Simulation summary

formula & symmetry & system & functional & remark & result & observed \\
\hline
CdH2O2 & P-3m1 & sheet, 3 layers & rev-vdW-DF2 & - & calculated smallest direct gap 1.844 eV & - \\
MgCd2ZnS4 & P3m1 & neutral S vacancy (next to 3 Cd and 1 Zn), 32-atom cell & r2SCAN meta-GGA & - & mean outward shift of the defect site's first shell of neighbours -0.239 Å; largest shift of a host atom 0.487 Å & - \\
CoAgAl2 & P4/mmm & - & MACE-MPA-0 (machine-learned potential) & - & volume 13.8 Å³ per atom & - \\
InGaN2 & Cm & (010) surface, 8.5 Å film & DFT (PBE) & - & calculated band gap 0.69 eV & In0.5Ga0.5N (alloy, wurtzite, P63mc): band gap 1.75 eV (film, 295 K, optical absorption) \\
alpha-quartz GeO2 & P3221 & (0001) surface, 5.7 Å film & PBE+D3(BJ) & - & ionization potential 8.24 eV & - \\
NbS2Se2W & Cm, No. 8 & - & PBE+D3(BJ) & - & lattice constant a 12.29 Å; lattice constant b 3.296 Å; lattice constant c 5.719 Å; density 7.239 g/cm³; mean distance to the nearest neighbour 2.461 Å; β of the conventional cell 98.97 ° & - \\
niobium tungsten sulfide NbWS4 & Cm, No. 8 & freestanding sheet, 1 layer thick & PBE+rVV10L & - & work function 5.90 eV & - \\
intermetallic TaW & - & film with its surfaces parallel to the (100) planes, ~8 Å thick, outermost Ta replaced by V & DFT (PBEsol) & - & work function 3.15 eV & - \\
zinc-blende GaSb & - & - & PBE0 & - & calculated widest gap near the Fermi level 1.385 eV; calculated gap between filled and empty levels 1.385 eV & band gap 0.68 eV (300 K) \\
rhombohedral Al4C3 & R-3m, No. 166 & (11-20) surface plane, 6.7 Å thin film & HSE06+D3(BJ) & - & calculated smallest direct gap 2.505 eV & - \\
ordered FeTe0.5Se1.5 & Pm, No. 6 & - & r2SCAN meta-GGA & - & formation energy -0.21 eV per atom & - \\
ordered Ga0.75Al0.25N & Pm, No. 6 & - & HSE06@PBE & - & calculated widest gap near the Fermi level 3.734 eV; calculated gap between filled and empty levels 3.734 eV & Ga0.75Al0.25N (alloy, amorphous): optical gap 4.1 eV (film, from transmission cutoff near 300 nm, UV-visible transmission) \\
Al3GaIn2O12Y2 & R3, No. 146 & - & DFT (PBEsol) & - & mean electron effective mass 0.34 electron masses & - \\
intermetallic RhPtCu6 & P-6m2, No. 187 & neutral platinum on the copper site (PtCu) (site 1 of 2), 24-atom supercell, referenced to the pure elements & DFT (PBEsol) & - & formation energy 0.04 eV & - \\
epsilon-GaTe & P-6m2, No. 187 & freestanding sheet, 2 monolayers & vdW-DF2 & doubtful & electron affinity 4.06 eV & - \\
Mg6CdHgZn4O12 & P1 & - & DFT-LDA & - & calculated band gap 1.13 eV & - \\
gold selenide AuSe & C2/m, No. 12 & (010) surface plane, 7.5 Å thin film & DFT (PBEsol) & - & mean distance to the nearest neighbour 2.477 Å; distance between the film's outermost nuclei 5.397 Å; shortest distance between two atoms 2.419 Å & - \\
BaTaSbO6 & P312 & neutral O interstitial, 27-atom cell & DFT (PBEsol) & - & largest shift of a host atom 0.521 Å & - \\
yttrium scandium nitride YSc4N5 & I4/m, No. 87 & (001) surface plane, 6.8 Å thin film & MACE-MPA-0 (machine-learned potential) & - & surface energy 1.23 J/m² & - \\
L10 AuCu & P4/mmm, No. 123 & - & PBE+D3(BJ) & doubtful: it includes the strain energy of another functional's geometry & formation energy -0.04 eV per atom & formation enthalpy -18 kJ/mol (at 320 K, by liquid tin solution calorimetry) \\
ordered NbAs0.25P0.75 & Pmm2, No. 25 & -2% (001) epitaxial strain, {001} in tetragonal indexing & LDA+SOC & - & density of states within about 0.4 eV of the Fermi level 0.292 states/eV per atom & - \\
Al2As5B2In4Sb3 & Amm2, No. 38 & - & SCAN & - & volume 24.8 Å³ per atom & - \\
scandium indium nitride Sc2InN3 & I4/mmm, No. 139 & - & r2SCAN meta-GGA & - & calculated band gap 0.93 eV & - \\
molybdenum rhenium selenide MoReSe4 & Cm, No. 8 & freestanding sheet, 2 monolayers & DFT-LDA & - & density of states within about 0.2 eV of the Fermi level 0.426 states/eV per atom & - \\